Computed values

DFT-r2SCAN predicts that CuPt-type PdAg has a lattice constant a of 2.825 Å, a lattice constant c of 13.85 Å, a density of 11.15 g/cm³ and a mean distance to the nearest neighbour of 2.825 Å. DFT-HSE06 gives monoclinic CuInSSe [Cc] an energy of formation of -0.62 eV per atom. DFT-HSE06 gives wurtzite BAs [P6₃mc] (-4.5% [0001] uniaxial strain, lateral dimensions fixed) a theoretical band gap of 1.46 eV. Measurements on unstrained BAs (zincblende, F-43m) find a band gap of 1.82 eV. PBEsol+U predicts that hexagonal EuZnSi [P6₃/mmc] has a density of states within about 0.2 eV of the Fermi level of 0.282 states/eV per atom, a spin polarisation near the Fermi level of 64.66 % and a largest spin moment on one atom of 6.720 μB. PET-OMat-S (machine-learned potential) predicts that rhombohedral InGa₅P₆ [R3] has a lowest optical phonon at the zone centre (negative if imaginary) of 68.19 cm⁻¹. DFT-PBEsol gives Fe2Pd3Au [P4/mmm] an energy of formation of -0.06 eV per atom. DFT-PBEsol predicts that orthorhombic Mg₆CdO₇ [Immm] has a static permittivity of 14.3. DFT (LDA) predicts that monoclinic Mo₂SnPbO₈ [P2₁] (remark: doubtful) has a mean electron mass of 5.09 electron masses. rigid-ion Morse (force field) gives orthorhombic BaSr₂SiO₅ [Fmmm] a shear modulus (Hill average) of 33.97 GPa, a Young's modulus (Hill average) of 86.77 GPa, a highest zone-centre vibration of the computed cell of 906.8 cm⁻¹, a Poisson's ratio (Hill average) of 0.277, a longitudinal speed of sound in a polycrystal of 4.713 km/s and a transverse speed of sound in a polycrystal of 2.616 km/s. PET-MAD-S 1.6 (machine-learned potential) predicts that WZ AlAs (uniaxial [0001] strain of -2.4%) has a volume of 22.6 Å³ per atom. Experimentally, unstrained AlAs (F-43m) has a volume of 22.67 Å³/atom (diffraction). HISS predicts that monoclinic Na₂MgTiTe₄ [P2/m] (remark: doubtful) has a theoretical band gap of 0.59 eV. r²SCAN+rVV10 gives monoclinic TeSe₂ [C2] a theoretical smallest direct gap of 0.822 eV. DFT-r2SCAN predicts that orthorhombic KIn₂F₇ [Cmmm] (remark: doubtful) has a hole mass (harmonic mean over directions) of 4.506 m_e. HSE06+D3 predicts that rhombohedral MgZnAsI [R-3m] has a theoretical band gap of 1.61 eV. DFT (LDA) gives cubic MgPt₆Pd [Fm-3m] a volume of 14.7 Å³ per atom. vdW-DF2 gives TaW2MoP4 [Pmm2] a density of states within about 0.2 eV of the Fermi level of 0.531 states/eV per atom. WC predicts that ScGe [Cmcm] (+1.6% biaxial strain in the (001) plane) has a density of states within about 0.2 eV of the Fermi level of 0.515 states/eV per atom and a mean Fermi velocity of 4.366 10⁵ m/s. rVV10 gives trigonal InAl₂NP₂ [P3m1] (remark: doubtful: it includes the strain energy of another functional's geometry) an energy of formation of -0.50 eV per atom. DFT-HSE06 predicts that MgHg3O4 [P-43m] has a lowest optical phonon at the zone centre (negative if imaginary) of 37.17 cm⁻¹. rev-vdW-DF2 predicts that orthorhombic GaSc₂AlN₄ [Pmmm] has a mean electron mass of 0.26 electron masses. DFT-HSE06 predicts that monoclinic GaAl₃PN₃ [Pm] (remark: doubtful: it includes the strain energy of another functional's geometry) has an energy of formation of -0.94 eV per atom. r²SCAN+SOC gives rhombohedral In₃BNSb₃ [R3m] an energy of formation of 0.29 eV per atom. DFT-r2SCAN predicts that CdMg3S2Te2 [Pm] (remark: without LO-TO splitting) has a top optical phonon of 348 cm⁻¹. SG4 predicts that Nb2Ni3RhAl6 [I4mm] has a volume of 13.5 Å³ per atom.